Computed values

## 8H-CSi (P63mc), at 6 gigapascals
r²SCAN+D4 results
mean atomic volume: 10.0 Å³ per atom
measured: CSi (8-layer polytype, P63mc) at ambient pressure: volume = 10.34 Å³/atom (diffraction)